According to HISS, SnPbSe2 (Cmmm) has a computed energy band gap of 0.23 eV. At the DFT (r2SCAN) level, the (10-10) surface plane of Bi5Au3Sb (P31m) (t_film = 11.7 Å) shows a computed energy band gap of 0.00 eV. At the HSEsol+SOC level, AuAgSb2Te2 (Cm) shows a computed energy band gap of 0.00 eV. At the rSCAN level, MnLiRb2H6 (P-3m1) shows a computed energy band gap of 0.75 eV. According to PBEsol+DMFT, CrNb2ZrC4 (R3m) has a computed energy band gap of 0.00 eV. According to N12, the (010) surface plane of SnRh5 (Cmmm) (t_film = 5.8 Å) has a computed energy band gap of 0.00 eV. According to DFT (r2SCAN), the (100) surface plane of CuCsBr3 (I4/mmm) (t_film = 14.6 Å) has a computed energy band gap of 0.42 eV. In experiments on bulk CuCsBr3 (orthorhombic, face-sharing octahedral dimers, C2221), the band gap is 1.8 eV (powder, 300 K, diffuse reflectance UV-Vis). At the MS1 level, the (010) surface plane of ordered PbSnSe0.5Te1.5 (C2/m) (t_film = 11.1 Å) (remark: doubtful: the gap is so narrow that the bands may be crossed or inverted) shows a computed energy band gap of 0.10 eV. At the hybrid DFT (HSE06) level, the (10-10) surface plane of MnK2GeF6 (R-3) (t_film = 7.0 Å) shows a computed energy band gap of 4.71 eV. At the DFT-PBEsol level, the (100) surface plane of CrCa2N3 (P-1) (t_film = 9.4 Å) shows a computed energy band gap of 0.64 eV. According to GW (G0W0@r2SCAN), Al2Te2BrI (P1) has a computed energy band gap of 3.70 eV. According to vdW-DF-cx, a slab cut parallel to the (11-20) plane of GaZnTi (ca. 8 Å thick, outermost gallium exchanged for lead) has a computed energy band gap of 0.00 eV. At the hybrid DFT (HSE06) level, a slab cut parallel to the (110) plane of SnRuSc2 (about 9 Å thick, orientation given in the ordered crystal's axes, with iron in place of the outermost ruthenium) shows a computed energy band gap of 0.00 eV. At the hybrid DFT (HSE06) level, the (11-20) surface plane of Mo2CrCN2 (P-6m2) (t_film = 5.6 Å) shows a computed energy band gap of 0.00 eV. At the HISS level, GaYI4 (C2/m) shows a computed energy band gap of 2.10 eV. At the hybrid DFT (HSE06) level, the (100) surface of BaBi5 (Immm) (7.6 Å film) shows a computed energy band gap of 0.00 eV. At the HISS level, Rh2Pt3 (I4/mmm) shows a computed energy band gap of 0.00 eV. According to PBEsol+DMFT, ZrVCN (R-3m) has a computed energy band gap of 0.00 eV. According to hybrid DFT (HSE06), the (001) surface plane of ZnNaKO2 (C2/c) (t_film = 8.9 Å) has a computed energy band gap of 3.00 eV. According to v2-sregTM, the (110) surface plane of InZn3 (Cmcm) (t_film = 9.7 Å) has a computed energy band gap of 0.00 eV. According to hybrid DFT (HSE06), the (11-20) surface plane of AuNi2PtSc4 (R-3m) (t_film = 9.1 Å) has a computed energy band gap of 0.00 eV. At the DFT (r2SCAN) level, a (10-10) film of Nb2RuAl3 (about 13 Å thick (on the ordered crystal's own axes), with Ge for the outermost Al) shows a computed energy band gap of 0.00 eV. At the DFT (r2SCAN) level, the (11-20) surface plane of PdCo6 (R-3m) (t_film = 5.0 Å) shows a computed energy band gap of 0.00 eV. At the DFT-PBEsol level, Pt6S7O (R32) shows a computed energy band gap of 0.00 eV. At the TASK level, the (110) surface of AgBO2 (I-42d) (8.2 Å film) shows a computed energy band gap of 2.59 eV. At the DFT (r2SCAN) level, the (110) surface plane of Al2FeSc (P4/mmm) (t_film = 8.3 Å) shows a computed energy band gap of 0.00 eV. According to HSE06+D3(BJ), a sheet of Hf2ZrSn2S10 (Cm) (1 layer) has a computed energy band gap of 1.71 eV. At the RS-DDH level, chalcopyrite BeCN2 shows a computed energy band gap of 5.60 eV. According to hybrid DFT (HSE06), the (100) surface of GaB4As5 (Imm2) (6.9 Å film) has a computed energy band gap of 1.17 eV. At the MGGAC level, the (11-20) surface plane of AuCa2O2Br (R-3m) (t_film = 7.5 Å) shows a computed energy band gap of 3.01 eV. According to BEEF-vdW, a slab cut parallel to the (10-10) plane of Ga2MnMg6 (roughly 14 angstroms thick, using the ordered phase's crystallographic axes) (remark: not the ground state) has a computed energy band gap of 0.00 eV. At the TASK level, GaHg2AgS4 (I-42m) shows a computed energy band gap of 1.18 eV.